DFT results

crystal & symmetry & case & functional & remark & result & measured \\
\hline
Mo$_{2}$S$_{2}$SeTe & - & two-dimensional structure & r²SCAN & doubtful: two programs disagree under PBEsol & share of 589 nm light that the free film absorbs 8.750 %; share of 193 nm light that the free film absorbs 12.90 % & - \\
GeSi$_{8}$C & R3m, rhombohedral & - & GFN1-xTB (tight binding) & - & volume 20 Å³/atom & - \\
Ta2FeCu & P4/mmm & on the lattice of Hf2FeCu & r²SCAN & doubtful & mean Fermi velocity 2.333 10⁵ m/s & - \\
cubic ZrO2 & Fm-3m & - & SevenNet-0 (machine-learned potential) & - & volume 11 Å³/atom & volume 10.99 Å³/atom (diffraction) \\
CH4As2Te & P21/c & - & r2SCAN-L & - & electron effective mass 1.00 m_e & - \\
Co$_{3}$RuPtNi$_{3}$ intermetallic & Fmmm, orthorhombic & - & MACE-MPA-0 (machine-learned potential) & - & volume 12 Å³/atom & - \\
ZnAl$_{2}$HfN$_{4}$ (zinc aluminum hafnium nitride) & I$\bar{4}$2m, tetragonal & - & LDA & - & elastic constant C13 162.4 GPa; elastic constant C33 276.6 GPa; elastic constant C44 98.71 GPa; Poisson's ratio (Hill average) 0.329; longitudinal speed of sound in a polycrystal 6.722 km/s; transverse speed of sound in a polycrystal 3.392 km/s & - \\
Rb$_{2}$LiAlH$_{6}$ (rubidium lithium aluminum hydride) & Fm$\bar{3}$m, cubic & - & r²SCAN & - & electron effective mass 0.47 m_e & - \\
ZnHg3TeSe3 & Cm & - & PBEsol & - & formation energy -0.3 eV/atom & - \\
CuAgC$_{4}$N$_{6}$ & Amm2, orthorhombic & (001) biaxial strain, ε = -1% & PBEsol & doubtful & hole mass (harmonic mean over directions) 2.955 m_e & - \\
Ag$_{3}$GeF$_{7}$ & R3m, rhombohedral & - & PBEsol & doubtful & hole mass (harmonic mean over directions) 4.050 m_e & - \\
InGa$_{6}$P$_{3}$As$_{4}$ & R3m, rhombohedral & - & PBEsol & - & calculated band gap 0.6 eV & - \\
SrCu2O2 & I41/amd & +0.75% uniaxial strain along [110] & PBEsol & - & calculated band gap 1.7 eV & SrCu2O2 (I41/amd): optical gap 3.34 eV (at an unstated temperature, by spectroscopic ellipsometry, on a polycrystal) \\
Y$_{9}$ZnGa$_{2}$ intermetallic & Cmmm, orthorhombic & - & HISS & - & volume 29 Å³/atom & - \\
La$_{5}$ZnPb$_{3}$ intermetallic & P6$_{3}$/mcm, hexagonal & (0001) biaxial strain, ε = -0.8% & r²SCAN & - & volume 32 Å³/atom & - \\
WSe2 & P-6m2 & +3% biaxial strain in the (0001) plane & rev-vdW-DF2 & - & electron effective mass 0.47 m_e & - \\
Ag2Cu2Zn & R-3m & - & r²SCAN & - & formation energy 0.1 eV/atom & - \\
Tl2TeO2F4 & I4/m & - & PBEsol & without LO-TO splitting & highest zone-center phonon 769 cm-1 & - \\
Cs2Rb2KCuSb2 & R-3m & - & evGW0@r2SCAN & - & calculated smallest direct gap 1.835 eV & - \\
Ti$_{4}$MoCu$_{3}$ intermetallic & P4/mmm, tetragonal & - & MACE-MPA-0 (machine-learned potential) & without LO-TO splitting & highest zone-center phonon 234 cm-1 & - \\
Ba2HfNbO6 & Fm-3m, cubic & +2% biaxial strain in the (111) plane & r²SCAN & doubtful & energy relative to the unstrained cell 10.38 meV/atom & - \\
WV2C & Cmcm & - & r²SCAN & - & volume 11 Å³/atom & - \\
UAgSi (uranium silver silicide) & P6$_{3}$/mmc, hexagonal & - & PBEsol & without LO-TO splitting & highest zone-center phonon 260 cm-1 & - \\
CdZrN$_{2}$ (cadmium zirconium nitride) & I4$_{1}$/amd, tetragonal & - & PET-MAD-S 1.6 (machine-learned potential) & - & bulk modulus 174 GPa & - \\
MnCo$_{5}$Ga$_{4}$ intermetallic & P4/mmm, tetragonal & - & PBEsol+SOC & - & calculated band gap 0.0 eV & - \\
Zn3PrBi2 & P-3m1 & +1.2% biaxial strain in the (0001) plane & r²SCAN & - & magnetic moment 0.4 μB/atom & - \\
AgLi$_{8}$ intermetallic & I4/mmm, tetragonal & - & BEEF-vdW & - & volume 18 Å³/atom & - \\
Hf3RuCo2 & P-3m1 & - & PET-OMat-S (machine-learned potential) & - & elastic constant C44 71.43 GPa; Poisson's ratio (Hill average) 0.312; longitudinal speed of sound in a polycrystal 4.450 km/s; transverse speed of sound in a polycrystal 2.328 km/s; elastic Debye temperature 305.9 K & - \\
Ge$_{3}$Te$_{4}$ & R$\bar{3}$m, rhombohedral & - & rSCAN & doubtful: it includes the strain energy of another functional's geometry & formation energy 0.0 eV/atom & - \\
Li$_{2}$HfF$_{6}$ (lithium hafnium fluoride) & P$\bar{3}$1m, trigonal & - & HSE06 & - & volume 11 Å³/atom & volume 11.06 Å³/atom (293 K, diffraction) \\
Cu2MgCl4 & Ama2 & - & HSE06 & doubtful: it includes the strain energy of another functional's geometry & energy relative to the I-42m order 18.63 meV/atom & - \\
CuZn$_{5}$O$_{6}$ (copper zinc oxide) & P3m1, trigonal & - & BLYP & doubtful: the smearing may have much effect on the result & magnetic moment 0.0 μB/atom & - \\